- PtAl (P3m1): HSE06 computed band-gap energy 0.0 eV; vs observed: PtAl (P213): band gap = 0 eV (a metal, no gap)